DFT results

Q: What does DFT-PBEsol give for cubic BaTiO3 (relaxed from Pm-3m)?
A: The volume is 12.5 Å3/atom.
As measured, it has a volume of 12.89 Å³/atom (diffraction).